Computed values

| Formula | Space group | Case | Functional | Remark | Result | observed |
|---|---|---|---|---|---|---|
| trigonal CGe6Sn | P3m1 | uniaxial [0001] strain of +3% | DFT-LDA | - | density of states within about 0.2 eV of the Fermi energy 0.060 states/eV per atom; strain energy Es 10.06 meV per atom; uniaxial stress σ (positive in tension) 5.153 GPa | - |
| monoclinic Se4Ta3 | C2/m | - | r2SCAN+SOC | - | density of states within about 0.2 eV of the Fermi energy 0.475 states/eV per atom | - |
| orthorhombic B3P4Sc | Imm2 | 3 GPa | rVV10 | - | density of states within about 0.2 eV of the Fermi energy 0.513 states/eV per atom | - |
| tetragonal ordered Ta0.75Nb0.25C | I4/mmm | - | r2SCAN meta-GGA | - | density of states within about 0.2 eV of the Fermi energy 0.302 states/eV per atom | - |
| HfNbSe4 | P2/m | at 2 GPa | PBE+D3(BJ) | - | density of states within about 0.2 eV of the Fermi energy 0.421 states/eV per atom | - |
| monoclinic CrMo2Sc | P2/m | - | DFT-LDA | - | density of states within about 0.2 eV of the Fermi energy 1.042 states/eV per atom; mean carrier speed at the Fermi energy 3.616 10⁵ m/s | - |
| fcc Ir | Fm-3m | - | DFT (PBEsol) | - | density of states within about 0.2 eV of the Fermi energy 0.905 states/eV per atom; mean carrier speed at the Fermi energy 7.939 10⁵ m/s; VRH shear modulus G 242.3 GPa; polycrystalline Young's modulus (Hill) 602.6 GPa; elastic tensor component C11 648.9 GPa; elastic tensor component C12 262.5 GPa | shear modulus 210 GPa (fcc), Young's modulus 530 GPa, C11 580 GPa (single crystal, 300 K), C12 242 GPa (fcc, 298 K) |
| Cr3GaB4 | Pmmm | +2.4% biaxial strain in the (001) plane | DFT (PBEsol) | - | density of states within about 0.2 eV of the Fermi energy 0.585 states/eV per atom; strain energy Es 15.27 meV per atom; ⟨σ∥⟩ (tension positive) 11.91 GPa | - |
| tetragonal Cr3PSn | P-421m | using the Cr3GeP cell parameters | DFT (PBEsol) | - | density of states within about 0.2 eV of the Fermi energy 0.650 states/eV per atom; near-EF spin polarization 38.04 %; largest atomic spin magnetic moment 1.567 Bohr magnetons | - |
| trigonal GaGe2SbTe5 | P3m1 | -1.5% (0001) biaxial strain | r2SCAN meta-GGA | doubtful | density of states within about 0.2 eV of the Fermi energy 0.294 states/eV per atom | - |
| moncheite (PtTe2) | - | +2% biaxial (10-10) strain at constant perpendicular cell length | rev-vdW-DF2 | - | density of states within about 0.2 eV of the Fermi energy 0.418 states/eV per atom; strain energy Es 7.897 meV per atom; ⟨σ∥⟩ (tension positive) 2.255 GPa | - |
| orthorhombic BCoPd | Ima2 | using the CoNiB cell parameters | AM05 | - | density of states within about 0.2 eV of the Fermi energy 0.750 states/eV per atom | - |